## EuGa3Al in I4mm, +0.8% uniaxial strain along [001]
PBE results
lattice constant a: 4.421 Å
lattice constant c: 10.73 Å
density: 6.146 g/cm³
mean distance to the nearest neighbour: 2.720 Å
shortest distance from Al to its first shell of neighbours: 2.510 Å
longest distance from Al to its first shell of neighbours: 2.618 Å

## PbTiO3 in Amm2, +0.75% (001) biaxial strain
PBE results
lattice constant a: 3.943 Å
lattice constant b: 5.737 Å
lattice constant c: 5.822 Å
density: 7.643 g/cm³
mean distance to the nearest neighbour: 1.987 Å
shortest distance from Pb to its first shell of neighbours: 2.424 Å
experiment: unstrained PbTiO3 (tetragonal, P4mm): density = 7.94 g/cm³ (calculated from crystal structure)

## PtNi3Ga4 in R3, +1% (0001) biaxial strain
PBE results
lattice constant a: 6.786 Å
lattice constant c: 8.187 Å
density: 9.920 g/cm³
mean distance to the nearest neighbour: 2.454 Å
shortest distance from Ni to its first shell of neighbours: 2.442 Å
longest distance from Ni to its first shell of neighbours: 2.982 Å

## Ba2ZrSnO6 in P4/mmm, uniaxial [110] strain of -2%
PBEsol results
lattice constant a: 5.810 Å
lattice constant c: 4.189 Å
density: 6.819 g/cm³
mean distance to the nearest neighbour: 2.224 Å
shortest distance from Zr to its first shell of neighbours: 2.039 Å
longest distance from Zr to its first shell of neighbours: 2.094 Å

## InAg7O4 in C2/m, at 5 GPa
PBE results
lattice constant a: 7.362 Å
lattice constant b: 6.181 Å
lattice constant c: 9.579 Å
density: 7.363 g/cm³
mean distance to the nearest neighbour: 2.091 Å
shortest distance from In to its first shell of neighbours: 2.238 Å

## H2SeO4 in P212121, uniaxial [010] strain of -0.5%
r²SCAN+D3(BJ) results
lattice constant a: 4.568 Å
lattice constant b: 8.031 Å
lattice constant c: 8.238 Å
density: 3.186 g/cm³
mean distance to the nearest neighbour: 1.260 Å
shortest distance from O to its first shell of neighbours: 1.012 Å
experiment: H2SeO4 (P212121): a = 4.623, b = 8.181, c = 8.542 Å (diffraction, on the paper's own axes); unstrained H2SeO4 (P212121): density = 2.9508 g/cm³ (288 K)

## ZrSiS in P4/nmm, -2.4% (001) biaxial strain
PBEsol results
lattice constant a: 3.438 Å
lattice constant c: 8.147 Å
density: 5.220 g/cm³
mean distance to the nearest neighbour: 2.544 Å
shortest distance from Si to its first shell of neighbours: 2.431 Å
longest distance from Si to its first shell of neighbours: 2.785 Å
experiment: unstrained ZrSiS (tetragonal layered, P4/nmm): a = 3.544, c = 8.055 Å (powder XRD); unstrained ZrSiS (tetragonal, P4/nmm): density = 4.91 g/cm³ (directly measured density)

## Co2Ag3Cu in P2/m, at 1.5 GPa
PBEsol results
lattice constant a: 4.738 Å
lattice constant b: 2.647 Å
lattice constant c: 6.588 Å
density: 10.17 g/cm³
mean distance to the nearest neighbour: 2.566 Å
shortest distance from Co to its first shell of neighbours: 2.440 Å

## Gd2Y6Rh5C12 in C2/m
PBE+U results
lattice constant a: 27.96 Å
lattice constant b: 3.592 Å
lattice constant c: 7.436 Å
β of the conventional cell: 93.60 °

## BaPbHf2O6 in P4/mmm, -1% (001) biaxial strain
LDA results
lattice constant a: 4.043 Å
lattice constant c: 8.206 Å
density: 9.871 g/cm³
mean distance to the nearest neighbour: 2.195 Å
shortest distance from Hf to its first shell of neighbours: 2.022 Å
longest distance from Hf to its first shell of neighbours: 2.071 Å

## alpha-SnO, -1.5% (001) biaxial strain
PBE+D3(BJ) results
lattice constant a: 3.779 Å
lattice constant c: 4.804 Å
density: 6.519 g/cm³
mean distance to the nearest neighbour: 2.227 Å
shortest distance from O to its first shell of neighbours: 2.227 Å
longest distance from O to its first shell of neighbours: 2.227 Å
experiment: unstrained SnO (P4/nmm): a = 3.8, c = 4.84 Å; unstrained SnO (tetragonal, P4/nmm): density = 6.45 g/cm³ (298 K)

## YGaAl2N4 in P-42m
PBEsol results
lattice constant a: 4.601 Å
lattice constant c: 4.679 Å
density: 4.505 g/cm³
mean distance to the nearest neighbour: 1.970 Å
shortest distance from Ga to its first shell of neighbours: 1.999 Å
longest distance from Ga to its first shell of neighbours: 1.999 Å

## Ir7Ni in C2/m
PBEsol results
lattice constant a: 9.318 Å
lattice constant b: 5.376 Å
lattice constant c: 4.646 Å
density: 21.26 g/cm³
mean distance to the nearest neighbour: 2.673 Å
β of the conventional cell: 109.5 °

## Rb2MgZnF6 in P4/mmm
PBEsol results
lattice constant a: 4.082 Å
lattice constant c: 8.165 Å
density: 4.572 g/cm³
mean distance to the nearest neighbour: 2.203 Å
shortest distance from Rb to its first shell of neighbours: 2.883 Å
longest distance from Rb to its first shell of neighbours: 2.890 Å

## Al2B3N2P3 in Cm, uniaxial [010] strain of +3%
LDA results
lattice constant a: 19.25 Å
lattice constant b: 3.094 Å
lattice constant c: 4.064 Å
density: 2.902 g/cm³
mean distance to the nearest neighbour: 1.770 Å
shortest distance from N to its first shell of neighbours: 1.494 Å

## Cs2Pb2Cl3I3 in P-4m2, at 6 GPa
PBE results
lattice constant a: 5.634 Å
lattice constant c: 11.56 Å
density: 5.281 g/cm³
mean distance to the nearest neighbour: 2.995 Å
shortest distance from I to its first shell of neighbours: 2.894 Å
longest distance from I to its first shell of neighbours: 3.123 Å